DFT results

## monoclinic ZnPt2Si2 (C2/m)
r²SCAN+SOC results
volume per atom: 16 Å3/atom

## tetragonal MgO (P42/mnm)
MACE-MPA-0 (machine-learned potential) results
volume per atom: 13 Å3/atom
lab value: MgO (Fm-3m): volume = 9.44 Å³/atom (diffraction)

## tetragonal TaGa2Al (I-4m2)
SCAN results
volume per atom: 15 Å3/atom

## LuSF (P4/nmm)
r²SCAN+D3(BJ)-ATM+SOC results
volume per atom: 15 Å3/atom
lab value: LuSF (R-3m): volume = 18.72 Å³/atom (diffraction)

## trigonal Sr2CN2F2 (P-3m1), +1% [1-100] uniaxial strain
DFT-r2SCAN results
volume per atom: 17 Å3/atom

## orthorhombic Ge7C (Amm2), +0.8% isotropic strain within the (001) plane
DFT-HSE06 results
volume per atom: 20 Å3/atom

## rhombohedral Ga2Al5As5Bi2 (R3m)
DFT-r2SCAN results
volume per atom: 25 Å3/atom

## monoclinic BaHfSb2 (C2/m)
optPBE-vdW results
volume per atom: 33 Å3/atom

## rhombohedral KInO2 (R3m)
PET-OMat-S (machine-learned potential) results
volume per atom: 15 Å3/atom

## orthorhombic Rb4HI3 (Cmmm)
DFT-PBEsol results
volume per atom: 44 Å3/atom

## cubic Ca3Zn (Pm-3m)
DFT (LDA) results
volume per atom: 30 Å3/atom

## tetragonal Pd2Cu2Zn (I4/mmm)
r²SCAN-L results
volume per atom: 13 Å3/atom